| crystal | space group | observed | method | result |
|---|---|---|---|---|
| zircon-type O4TbV | - | a = 7.177, c = 6.329 Å (diffraction) | vdW-DF-cx | lattice constant a 7.152 Å; lattice constant c 6.277 Å |
| MgCr2O4 | Fd-3m | a = 8.333 Å (picrochromite, spinel, 299 K, X-ray diffraction) | PBE+U | lattice constant a 8.433 Å |
| BiErO9W2 | Pnma | a = 32.112, b = 5.64, c = 3.958 Å (293 K, diffraction, on the paper's own axes) | revTPSS | lattice constant a 32.033 Å; lattice constant b 5.636 Å; lattice constant c 3.939 Å |
| CeN | Fm-3m | a = 5.02 Å (NaCl type) | PBE0 | lattice constant a 5.190 Å |